Computed values

| compound | space group | system | functional | remark | net magnetic moment [μB per atom] | measured |
|---|---|---|---|---|---|---|
| WTa5Cr2N8 | C2/m | - | PBEsol | - | 0.07 | - |
| hcp cobalt metal | P6$_{3}$/mmc | - | r2SCAN | - | 1.80 | saturation moment per atom 1.715 μB (extrapolated to 0 K) |
| PdNi$_{3}$ | Cmmm | - | revPBE | - | 0.58 | Ni0.75Pd0.25 (alloy, Fm-3m): saturation moment per atom 0.59 μB |
| Co3Pd | P-3m1 | +1.5% uniaxial strain along [0001] | PBEsol | doubtful | 1.32 | - |